Calculated properties

Crystal; Space group; System; Functional; Result; experiment
ZrFe₄Al; No. 216; -; DFT-r2SCAN; "maximum on-site magnetic moment 2.30 μB; μ0M 1.07 T; magnitude of the spin polarisation of the Fermi-level density of states 22 %; energy of the lowest non-ferromagnetic order relative to the ferromagnetic state 72 meV per magnetic atom"; -
ordered MgTe₀.₇₅S₀.₂₅; No. 160; -; Boltzmann equation in r2SCAN+rVV10; "relative coherence contribution to the lattice thermal conductivity at 300 K (BTE, r2SCAN) 2.12 %; lattice thermal conductivity anisotropy ratio κ_max/κ_min at 300 K (BTE, r2SCAN) 1.35; smallest principal value of the lattice thermal conductivity tensor at 300 K from the Boltzmann transport equation with r²SCAN 5.63 W/(m K); mean phonon Γ/ω at 300 K (r2SCAN BTE) 1.15 %; isotropic average of the lattice thermal conductivity tensor at 300 K (Boltzmann transport, r2SCAN meta-GGA) 6.93 W/(m K); average κ_lat (r2SCAN+vdW, 300 K, grain size 20 nm) 2.13 W/(m K)"; -
In6Pb; R-3; -; DFT-r2SCAN; magnetic moment per atom 0.00 μ_B/atom; -
ScRuGe; No. 189; -; DFT-r2SCAN; V/N 16.1 A^3/atom; -
Bi4SnTe7; P-3m1; temperature: 600, bands: hse06; Boltzmann transport with scattering in proportion to the density of states (r2SCAN's bands fitted to HSE06's, with spin-orbit coupling); S (undoped, T = 600 K, τ⁻¹ ∝ DOS) 52 μV/K; -
Ag₂HgSiSe₄; No. 82; -; DFT-r2SCAN; enthalpy of formation -0.32 eV per atom; -
AgAl₃As₂Te₂; No. 115; -; r2SCAN, static, by perturbation theory; "largest zero-frequency second-harmonic coefficient d for co-polarized fields 26.27 pm/V; static Kurtz–Perry effective NLO coefficient dKP 19.23 pm/V"; -
Tl₂SnO₃; No. 62; -; G0W0@r2SCAN, before the exciton; theoretical fundamental gap from G0W0 without electron–hole interaction 2.64 eV; -
monoclinic wolframite-type CuWO4; P2/c; -; r2SCAN+U; V/N 10.9 A^3/atom; CuWO4 (P-1): volume = 11.10 Å³/atom (diffraction)
Hf3Rh; Cmcm; -; DFT-r2SCAN; magnetic moment per atom 0.00 μ_B/atom; -
La₄Mg₃Rh₂; No. 10; -; phonons alone in r2SCAN, at 300 K; "conduction-electron mean free path at 300 K calculated with r2SCAN plus any correction for spin-orbit interaction 3.0 nm; ρph(300 K) 91.24 uOhm cm"; -
Bi2CdO4; I41/amd; -; DFT-HSE06; "high-frequency relative permittivity 4.22; wavenumber of the lowest optical phonon at the Γ point 21 1/cm; maximum zone-center phonon frequency with LO-TO splitting 694 1/cm"; -